DFT results

When trigonal Ca3Mg2Li2P4 (space group P-3m1, No. 164) is calculated with r2SCAN, the ρ is 2.281 g/cm3, the mean nearest-neighbour distance is 2.646 angstrom, the unit-cell edge length a is 4.236 angstrom, the c is 14.36 angstrom and the average of the 3 shortest interatomic distances from the Li site is 2.446 angstrom.

When CoAu3Cu (space group C2/c) is calculated with PBEsol (remark: not the ground state), the ρ is 16.12 g/cm3, the mean nearest-neighbour distance is 2.645 angstrom, the unit-cell edge length a is 4.506 angstrom, the b-axis length is 14.69 angstrom, the c is 4.507 angstrom and the conventional unit-cell parameter β is 99.94 degrees.

When rhombohedral Sn4WSe10 (space group R3m, No. 160) is calculated with r2SCAN+rVV10, the ρ is 6.571 g/cm3, the mean nearest-neighbour distance is 2.707 angstrom, the unit-cell edge length a is 3.670 angstrom, the c is 94.17 angstrom and the average of the 6 shortest interatomic distances from the Sn site is 2.728 angstrom.

When TiCu2Al (space group P4/mmm) (P4/mmm order with 33% unlike pairs) is calculated with r2SCAN, the ρ is 6.183 g/cm3 and the mean nearest-neighbour distance is 2.569 angstrom.

When Ca2LaNbO6 (space group C2/m) is calculated with HSE06, the ρ is 4.762 g/cm3, the mean nearest-neighbour distance is 2.097 angstrom, the unit-cell edge length a is 9.943 angstrom, the b-axis length is 5.895 angstrom, the c is 5.786 angstrom and the conventional unit-cell parameter β is 123.0 degrees.

When orthorhombic CaPdNi (space group Imma, No. 74) is calculated with PBEsol, the ρ is 6.875 g/cm3, the mean nearest-neighbour distance is 2.697 angstrom, the unit-cell edge length a is 5.036 angstrom, the b-axis length is 5.399 angstrom, the c is 7.290 angstrom and the average of the 6 shortest interatomic distances from the Ni site is 2.569 angstrom.

We ran HSE06 on double perovskite Ba2NiMoO6 (space group Fm-3m, No. 225) and found that its ρ is 6.703 g/cm3, its mean nearest-neighbour distance is 2.119 angstrom, its unit-cell edge length a is 8.044 angstrom and its average of the 6 shortest interatomic distances from the Ni site is 2.109 angstrom. As measured, it has a = 8.049 Å (diffraction).

When orthorhombic IrAu5 (space group Cmmm, No. 65) is calculated with PBEsol, the ρ is 19.79 g/cm3, the mean nearest-neighbour distance is 2.805 angstrom, the unit-cell edge length a is 4.134 angstrom, the b-axis length is 12.02 angstrom, the c is 3.974 angstrom and the average of the 12 shortest interatomic distances from the Au site is 2.859 angstrom.

When monoclinic Ru4Ag2CuNi5 (space group Cm, No. 8) (Cm order with 22% unlike pairs) is calculated with r2SCAN, the ρ is 10.25 g/cm3, the mean nearest-neighbour distance is 2.546 angstrom, the unit-cell edge length a is 5.283 angstrom, the b-axis length is 8.571 angstrom, the c is 7.114 angstrom and the conventional unit-cell parameter β is 100.7 degrees.

When cubic Ba4Al6O12Te (space group I-43m, No. 217) is calculated with HSE06, the ρ is 3.873 g/cm3, the mean nearest-neighbour distance is 1.997 angstrom, the unit-cell edge length a is 9.597 angstrom and the average of the 3 shortest interatomic distances from the Ba site is 2.729 angstrom.

We ran r2SCAN on rhombohedral CaRhH6 (space group R-3m, No. 166) and found that its ρ is 3.639 g/cm3, its mean nearest-neighbour distance is 1.762 angstrom, its unit-cell edge length a is 4.875 angstrom, its c is 9.914 angstrom and its average H-site bond length (first coordination sphere) is 1.638 angstrom.

We ran PBEsol on fct iron platinum and found that its ρ is 15.54 g/cm3, its mean nearest-neighbour distance is 2.657 angstrom, its unit-cell edge length a is 2.686 angstrom, its c is 3.717 angstrom and its average of the 12 shortest interatomic distances from the Fe site is 2.667 angstrom. In the lab, it shows a = 2.722, c = 3.7 Å (diffraction). In the lab, FePt (tetraferroplatinum, P4/mmm) shows a density of 15.07 g/cm³.

We ran HSE06+D3 on monoclinic Si2H8N2 (space group P21/c, No. 14) and found that its ρ is 1.179 g/cm3, its mean nearest-neighbour distance is 1.250 angstrom, its unit-cell edge length a is 5.351 angstrom, its b-axis length is 6.171 angstrom, its c is 8.678 angstrom and its conventional unit-cell parameter β is 114.9 degrees.

When orthorhombic MgHg3Se2Te2 (space group Cmmm, No. 65) is calculated with r2SCAN, the ρ is 8.342 g/cm3, the mean nearest-neighbour distance is 2.845 angstrom, the unit-cell edge length a is 8.380 angstrom, the b-axis length is 11.73 angstrom, the c is 4.208 angstrom and the average of the 6 shortest interatomic distances from the Hg site is 2.985 angstrom.

We ran r2SCAN on trigonal PbNi2F6 (space group P-31m, No. 162) and found that its ρ is 5.753 g/cm3, its mean nearest-neighbour distance is 2.055 angstrom, its unit-cell edge length a is 5.259 angstrom, its c is 5.285 angstrom and its average of the 6 shortest interatomic distances from the Ni site is 2.004 angstrom.

When orthorhombic Fe14AlSi (space group Cmmm, No. 65) is calculated with PBEsol, the ρ is 7.998 g/cm3, the mean nearest-neighbour distance is 2.399 angstrom, the unit-cell edge length a is 5.629 angstrom, the b-axis length is 7.833 angstrom, the c is 7.882 angstrom and the average of the 8 shortest interatomic distances from the Si site is 2.419 angstrom.

When orthorhombic VRhCoPd (space group Pmmm, No. 47) is calculated with PBEsol (remark: doubtful), the ρ is 10.44 g/cm3, the mean nearest-neighbour distance is 2.592 angstrom, the unit-cell edge length a is 3.661 angstrom, the b-axis length is 3.670 angstrom, the c is 3.778 angstrom and the average of the 12 shortest interatomic distances from the Pd site is 2.619 angstrom.

We ran r2SCAN on hexagonal VNiSi (space group P-62m, No. 189) (remark: not the ground state) and found that its ρ is 6.261 g/cm3, its mean nearest-neighbour distance is 2.349 angstrom, its unit-cell edge length a is 5.861 angstrom, its c is 3.683 angstrom and its minimum distance from Ni to any other atom is 2.260 angstrom.

When rhombohedral CaSnCl6 (space group R-3, No. 148) is calculated with HSE06, the ρ is 2.829 g/cm3, the mean nearest-neighbour distance is 2.488 angstrom, the unit-cell edge length a is 6.503 angstrom, the c is 17.86 angstrom and the average of the 6 shortest interatomic distances from the Sn site is 2.445 angstrom.

We ran r2SCAN on Ag2Cu4Ir (space group Imm2) and found that its ρ is 11.51 g/cm3, its mean nearest-neighbour distance is 2.571 angstrom, its unit-cell edge length a is 2.654 angstrom, its b-axis length is 3.742 angstrom, its c is 19.24 angstrom and its average of the 12 shortest interatomic distances from the Ir site is 2.714 angstrom.

We ran r2SCAN+rVV10 on rhombohedral MnS2 (manganese disulfide) (space group R-3m, No. 166) and found that its ρ is 3.280 g/cm3, its mean nearest-neighbour distance is 2.336 angstrom, its unit-cell edge length a is 3.349 angstrom, its c is 18.61 angstrom and its average of the 6 shortest interatomic distances from the Mn site is 2.336 angstrom. Experimentally, MnS2 (hauerite (pyrite type), Pa-3) has a density of 3.444 g/cm³ (calculated from lattice constants, X-ray cell).

When tetragonal lanthanum oxyfluoride (space group P4/nmm, No. 129) is calculated with PBEsol, the ρ is 6.123 g/cm3, the mean nearest-neighbour distance is 2.451 angstrom, the unit-cell edge length a is 4.040 angstrom, the c is 5.778 angstrom and the average of the 8 shortest interatomic distances from the La site is 2.489 angstrom. In the lab, it shows a = 4.091, c = 5.837 Å (γ, tetragonal PbFCl type). In the lab, LaOF (CaF2 type, Fm-3m) shows a density of 6 g/cm³ (X-ray density from lattice constants, X-ray diffraction).

When trigonal PbSnZnSe3 (space group P3m1, No. 156) is calculated with HSE06, the ρ is 5.292 g/cm3, the mean nearest-neighbour distance is 2.664 angstrom, the unit-cell edge length a is 4.050 angstrom, the c is 13.88 angstrom and the average of the 4 shortest interatomic distances from the Sn site is 2.996 angstrom.

We ran r2SCAN on tetragonal NaGeO (space group I4/mmm, No. 139) and found that its ρ is 3.715 g/cm3, its mean nearest-neighbour distance is 1.953 angstrom, its unit-cell edge length a is 3.182 angstrom, its c is 19.71 angstrom and its average of the 5 shortest interatomic distances from the Na site is 2.306 angstrom.